Simulation summary

crystal & symmetry & system & functional & remark & result & measured \\
\hline
rhombohedral HgS & R3m, No. 160 & - & GGA-PBEsol & - & lowest zone-center optical phonon frequency (negative if imaginary) 20.19 cm⁻¹; mean κ_lat (T = 300 K) 1.599 W/m·K; κ_L (⊥ c, 300 K) 1.614 W/m·K; isotopically pure lattice thermal conductivity κ_pure at 300 K, averaged over x, y and z 1.603 W/m·K & - \\
cubic HgIIn & F-43m, No. 216 & - & r²SCAN & - & lowest zone-center optical phonon frequency (negative if imaginary) 35.43 cm⁻¹ & - \\
HgZn3Se3Te & P3m1 & - & GGA-PBEsol & - & lowest zone-center optical phonon frequency (negative if imaginary) 19.49 cm⁻¹ & - \\
In4Al2AsPSb4 & C2 & at 2 GPa & GGA-PBEsol & - & lowest zone-center optical phonon frequency (negative if imaginary) 32.24 cm⁻¹ & - \\
SnGe7 & P3m1 & - & r²SCAN & - & lowest zone-center optical phonon frequency (negative if imaginary) 44.42 cm⁻¹; mean κ_lat (T = 300 K) 28.02 W/m·K; κ_L (⊥ c, 300 K) 31.60 W/m·K; κ_ph ∥ c at 300 K 20.88 W/m·K; isotopically pure lattice thermal conductivity κ_pure at 300 K, averaged over x, y and z 31.11 W/m·K & Ge0.875Sn0.125 (alloy, Fd-3m): thermal conductivity 5.2 W/(m K) (film, 700 nm, 295 K, Raman thermometry) \\
orthorhombic CGe3Si2 & Imm2, No. 44 & +1% (001) biaxial strain, out-of-plane dimension fixed & GFN1-xTB (tight binding) & - & lowest zone-center optical phonon frequency (negative if imaginary) 78.42 cm⁻¹ & - \\
ZrCoZn & Imma & - & r²SCAN & - & lowest zone-center optical phonon frequency (negative if imaginary) 33.88 cm⁻¹ & - \\
Bi2TlO4F & C2/m & - & GGA-PBEsol & - & lowest zone-center optical phonon frequency (negative if imaginary) 51.19 cm⁻¹; orientationally averaged electronic relative permittivity ε_r,∞ 6.701; long-wavelength index of refraction (isotropic average) 2.589 & - \\
Nb2Ru & P-3m1 & at 2 GPa & r²SCAN & - & lowest zone-center optical phonon frequency (negative if imaginary) 173.2 cm⁻¹ & - \\
MgB2O4 & C2/c & - & GGA-PBEsol & - & lowest zone-center optical phonon frequency (negative if imaginary) 222.1 cm⁻¹ & - \\
BaSrCuGa & R3m & - & HSE & - & lowest zone-center optical phonon frequency (negative if imaginary) 59.00 cm⁻¹ & - \\
monoclinic Sb3ScSe3Te3 & Pm, No. 6 & - & r2SCAN+rVV10 & - & lowest zone-center optical phonon frequency (negative if imaginary) 43.52 cm⁻¹ & - \\
trigonal Br2ClK3 & P-3m1, No. 164 & - & r²SCAN & - & lowest zone-center optical phonon frequency (negative if imaginary) 58.75 cm⁻¹; orientationally averaged electronic relative permittivity ε_r,∞ 2.385; long-wavelength index of refraction (isotropic average) 1.544; birefringence (n_e − n_o) -0.002 & - \\
rhombohedral Au3KNa2PSb & R3m, No. 160 & (0001) biaxial strain, ε = +1.6% & GGA-PBEsol & - & lowest zone-center optical phonon frequency (negative if imaginary) 38.02 cm⁻¹ & - \\
CuScGeS4 & I-4 & - & PET-OMat-S (machine-learned potential) & - & lowest zone-center optical phonon frequency (negative if imaginary) 78.14 cm⁻¹ & - \\
InHBr & Immm & - & GGA-PBEsol & doubtful & lowest zone-center optical phonon frequency (negative if imaginary) -41.93 cm⁻¹ & - \\
tetragonal Cs2H4Sr & I4/mmm, No. 139 & - & GGA-PBEsol & - & lowest zone-center optical phonon frequency (negative if imaginary) 42.27 cm⁻¹ & - \\
MoB & I41/amd & +1.6% biaxial strain in the (100) plane & HSE & - & lowest zone-center optical phonon frequency (negative if imaginary) 158.1 cm⁻¹ & - \\
orthorhombic CNNbZr & Pmm2, No. 25 & - & HSE & - & lowest zone-center optical phonon frequency (negative if imaginary) 159.6 cm⁻¹ & - \\
FrBiF6 & R-3 & - & GGA-PBEsol & - & lowest zone-center optical phonon frequency (negative if imaginary) 45.72 cm⁻¹; orientationally averaged electronic relative permittivity ε_r,∞ 2.335; long-wavelength index of refraction (isotropic average) 1.528; birefringence (n_e − n_o) 0.007 & - \\
trigonal Ge5Se5SnTe & P3m1, No. 156 & P = 0.5 GPa & GGA-PBEsol & - & lowest zone-center optical phonon frequency (negative if imaginary) 37.57 cm⁻¹ & - \\
TaVPd2Al2 & P-4m2 & - & DFT-LDA & - & lowest zone-center optical phonon frequency (negative if imaginary) 134.4 cm⁻¹ & - \\
cubic Ba2O6ScTi & Fm-3m, No. 225 & - & SevenNet-l3i5 (machine-learned potential) & - & lowest zone-center optical phonon frequency (negative if imaginary) 108.5 cm⁻¹ & - \\
hexagonal LiO & P63/mmc, No. 194 & [11-20] axis strained uniaxially by -0.5% & GGA-PBEsol & - & lowest zone-center optical phonon frequency (negative if imaginary) 133.3 cm⁻¹; mean κ_lat (T = 300 K) 6.208 W/m·K; κ_L (⊥ c, 300 K) 6.821 W/m·K; isotopically pure lattice thermal conductivity κ_pure at 300 K, averaged over x, y and z 6.267 W/m·K & - \\